DFT results

Crystal; Symmetry; Theory; Result; experiment
monoclinic MnGaF₅; C2/c; HSE06 hybrid DFT; "calculated minimum vertical gap between the valence and conduction bands 4.85 eV; calculated electronic band gap Eg with SOC included 4.83 eV"; -
mullite-type Bi₂Ga₄O₉; -; r2SCAN meta-GGA; calculated minimum vertical gap between the valence and conduction bands 3.46 eV; band gap = 2.75 eV (powder)
wurtzite CdS; -; HSE06+D3; "calculated minimum vertical gap between the valence and conduction bands 2.28 eV; calculated electronic band gap Eg with SOC included 2.26 eV; D_calc 4.89 g cm⁻³; E_hull (compound itself excluded from the hull) -379 meV per atom"; band gap = 2.58 eV (at 1.3 K), band gap = 2.4 eV (greenockite), density = 4.84 g/cm³ (wurtzite)
hexagonal Ca₆GaN₅; P6₃/mcm; HSE06 hybrid DFT; "calculated minimum vertical gap between the valence and conduction bands 1.81 eV; calculated electronic band gap Eg with SOC included 1.63 eV"; -
Mn2O(PO4); C2/c; r2SCAN+U; calculated minimum vertical gap between the valence and conduction bands 0.90 eV; -
monoclinic Cu₃AsSe₃S; Cm; HSE06 hybrid DFT; "calculated minimum vertical gap between the valence and conduction bands 0.56 eV; D_calc 5.33 g cm⁻³; E_hull (compound itself excluded from the hull) 4 meV per atom"; -
Zn2Sn3O8; P63mc; HSE06 hybrid DFT; "calculated minimum vertical gap between the valence and conduction bands 3.31 eV; calculated electronic band gap Eg with SOC included 3.24 eV"; -
defect chalcopyrite HgIn2Te4; I-4; HSE06 hybrid DFT; "calculated minimum vertical gap between the valence and conduction bands 1.30 eV; calculated electronic band gap Eg with SOC included 0.99 eV"; band gap = 0.86 eV